Calculated properties

DFT-PBE gives WC-type niobium nitride an electronic DOS in a window of about ±0.2 eV centered on the Fermi energy of 0.117 states/eV per atom.
DFT-PBE predicts that TbNi9Si2 in I41/amd has a unit-cell edge length a of 9.754 Å and a cell parameter along the c axis of 6.153 Å.
DFT-PBEsol gives CHf₅N₄ in R-3m (+3% biaxial strain in the (0001) plane, other dimensions held) an electronic DOS in a window of about ±0.2 eV centered on the Fermi energy of 0.307 states/eV per atom.
DFT-PBEsol gives beta-copper(I) tetraiodomercurate(II) in I-42m a bulk modulus B of 21 GPa.
DFT-PBEsol predicts that CoZr₃Ni₂Si₃ (cobalt zirconium nickel silicide) in P3m1 (remark: doubtful: it includes the strain energy of another functional's geometry) has a formation enthalpy of -0.49 eV atom⁻¹.
MS2 predicts that AlO₇Si₂Y in C2 (remark: doubtful: it includes the strain energy of another functional's geometry) has a formation enthalpy of -3.20 eV atom⁻¹.
RPBE gives PbGeSi4 in P3m1 a volume of 24.6 Å³/atom.
rev-vdW-DF2 gives GeS₂Se₈Sn₄ in P3m1 (remark: doubtful: the gap is so narrow that the bands may be crossed or inverted) a calculated bandgap of 0.08 eV.
DFT-PBE predicts that Ta₃VC₄ (tantalum vanadium carbide) in Pmmm has an electronic DOS in a window of about ±0.2 eV centered on the Fermi energy of 0.397 states/eV per atom.
GW (G₀W₀@PBE) predicts that MgTe (magnesium telluride) in Fm-3m (+1% biaxial strain in the (001) plane) has a calculated bandgap of 1.12 eV. In experiments on unstrained MgTe (F-43m), the band gap is 3.6 eV.
GW (G₀W₀@PBE) predicts that AsGa₃P₂ in P3m1 (+2.25% uniaxial strain along [0001]) has a calculated bandgap of 1.73 eV.
DFT (r2SCAN) predicts that silicon-XII (+0.5% uniaxial strain along [0001]) has a lowest optical phonon frequency at Γ (imaginary shown as negative) of 152.2 cm⁻¹.
HSE06@PBE gives Cl₄N₂PSb in Cm (on the lattice of BiPN2Cl4) a calculated bandgap of 3.81 eV.
GLLB-SC predicts that Al₂As₂InP in I-4m2 (at 1 GPa) has a calculated minimum direct band gap of 2.321 eV.
PET-OMat-S (machine-learned potential) predicts that the Mn-Zn compound MnZn₃ in P4/mmm (+0.75% biaxial strain in the (100) plane) has a volume of 13.0 Å³/atom. Experimentally, unstrained MnZn3 (Pm-3m) has a volume of 14.38 Å³/atom (diffraction).
PET-OMat-S (machine-learned potential) predicts that VPtNi2Si4 in Pm has a volume of 13.9 Å³/atom.